* cubic Ba2IrScO6 (Fm-3m): r2SCAN V/N 13.6 Å3/atom
* trigonal NiCuAl4 (P3m1), ε_biax = -1% in the (10-10) plane: r2SCAN V/N 13.6 Å3/atom
* cubic MgCr5Se8 (F-43m): LDA V/N 20.1 Å3/atom
* monoclinic C3H5AuFN (P2_1/m): r2SCAN+D3(BJ) V/N 10.3 Å3/atom
* Zr2PtCo3Si4 (P-4m2): AM05 V/N 13.7 Å3/atom
* hexagonal CdBrI (P6_3mc), pressure: 4 GPa: LDA V/N 27.0 Å3/atom
* tetragonal IrCoPb2 (P4/mmm): WC V/N 18.2 Å3/atom
* monoclinic Co4Cu5Ni (P2/m): PBEsol V/N 10.9 Å3/atom
* orthorhombic Sc10Sb3As5Te2 (Amm2): PBEsol V/N 22.2 Å3/atom
* orthorhombic CaRuCuSi2 (F222), F222 atomic arrangement: MACE-MPA-0 (machine-learned potential) V/N 16.8 Å3/atom
* rhombohedral BeCd3TeSe3 (R3m): PBEsol V/N 26.3 Å3/atom
* MnMoFe2As4 (Pm): PET-OMat-S (machine-learned potential) V/N 14.8 Å3/atom
* orthorhombic BaScAuTe3 (Cmcm), ε_biax = -2.4% in the (001) plane: HSE06 V/N 29.4 Å3/atom
* orthorhombic Ag2FeGeSe4 (Pmn2_1): HISS (remark: not the ground state) V/N 25.1 Å3/atom
* orthorhombic CaVO3 (Pnma), pressure: 2 GPa: r2SCAN V/N 10.6 Å3/atom
* orthorhombic PbTi2SnO6 (Amm2), uniaxial strain ε = -1% along [100]: HSE06 V/N 13.6 Å3/atom
* monoclinic Sr2GaP2O8F2 (P2_1/c), ε_biax = +1.5% in the (001) plane: PBEsol V/N 13.0 Å3/atom
* chalcopyrite copper gallium sulfide: PBEsol V/N 18.2 Å3/atom [measured: volume = 18.75 Å³/atom (diffraction)]
* orthorhombic Pb2HgSeTe2 (Imm2): HSE06 V/N 30.7 Å3/atom
* tetragonal BiO2 (bismuth dioxide) (P4_2/mnm), initial structure: Imma: MACE-MPA-0 (machine-learned potential) V/N 15.9 Å3/atom [measured: BiO2 (P21/m): volume = 23.80 Å³/atom (298 K, diffraction)]
* trigonal Cd4STe3 (P3m1): Stillinger-Weber (force field) V/N 31.5 Å3/atom
* tetragonal Sn4GeTe5 (I4/mmm): PBEsol V/N 30.1 Å3/atom
* Co2Pt4AuCu (P4mm), +1.5% biaxial strain in the (110) plane: r2SCAN V/N 14.3 Å3/atom
* rhombohedral CaLa2RhO6 (R-3), ε_biax = -1.5% in the (0001) plane: PBEsol V/N 13.1 Å3/atom
* orthorhombic CsRbMnF5 (Pmmm): r2SCAN V/N 20.1 Å3/atom
* cubic Mn4FeRu3Ni4Ga4 (P-43m), uniaxial strain ε = +1.5% along [111]: PBEsol V/N 12.3 Å3/atom
* orthorhombic CdBe4S2Se3 (Imm2): r2SCAN V/N 18.0 Å3/atom
* monoclinic As2TeSeBr2 (Pm): r2SCAN+D3(BJ) V/N 28.0 Å3/atom
* tetragonal CoPt5Zn4 (P4/mmm), ε_biax = +0.5% in the (001) plane: r2SCAN V/N 14.1 Å3/atom
* tetragonal CsKNa2Cd4P4 (I4mm): PBEsol V/N 25.5 Å3/atom
* PtAg3 (I4/mmm): r2SCAN V/N 16.6 Å3/atom
* hexagonal Au5Zn (P-62m): PET-OMat-S (machine-learned potential) V/N 17.5 Å3/atom